DFT results

* monoclinic GeO6Si2 (space group C2, #5), +1% uniaxial deformation along [010], cell otherwise fixed: optB88-vdW mean electron effective mass 0.53 m_e
* tetragonal AgAuCu (space group I4mm, #107), pressure: 16 GPa: GGA-PBEsol density of states within about 0.2 eV of the Fermi level 0.280 states/eV per atom, mean Fermi velocity 10.71 10⁵ m/s
* trigonal BrClCu2 (space group P3m1, #156): GGA-PBE volume 22 Å³/atom
* tetragonal GePdV (space group P4/nmm, #129): LDA density of states within about 0.2 eV of the Fermi level 0.982 states/eV per atom
* monoclinic C2N3Ti5 (space group C2/m, #12), under biaxial strain of +1.5% in the (001) plane: PET-OMat-S (machine-learned potential) energy relative to the unstrained cell 7.349 meV/atom, mean in-plane stress, positive in tension 7.796 GPa
* trigonal MoS2Se2W (space group P3m1, #156): HSE06@PBE calculated smallest direct gap 2.126 eV; vs lab value: MoS2Se2W (alloy, P63/mmc): optical gap = 1.74 eV (nanostructure, UV-Vis absorbance)
* orthorhombic AlAsInP (space group Pmm2, #25), under biaxial strain of +3% in the (001) plane: GGA-PBE energy relative to the unstrained cell 12.23 meV/atom, mean in-plane stress, positive in tension 2.627 GPa
* CsNbO3 (space group Pm-3m): HSE06@PBE calculated smallest direct gap 3.067 eV
* tetragonal Ge2IrNiPd2 (space group P-4m2, #115), +0.8% uniaxial strain parallel to [001]: GGA-PBE volume 15 Å³/atom
* monoclinic Pb2SSe (space group C2/m, #12), biaxially strained by +3% in the (001) plane, cell otherwise fixed: GGA-PBEsol (remark: doubtful: the gap is so narrow that the bands may be inverted) hole mass (harmonic mean over directions) 0.133 m_e
* orthorhombic GeSiTi2 (space group Pmmm, #47), pressure: 20 GPa: r²SCAN density of states at the Fermi level 0.453 states/eV per atom
* orthorhombic H3MgTi (space group Cmcm, #63), lattice parameters set to MgZrH3 values: GGA-PBEsol mean distance to the nearest neighbour 1.948 Å, mean distance from the Ti site to its 7 nearest neighbours 1.969 Å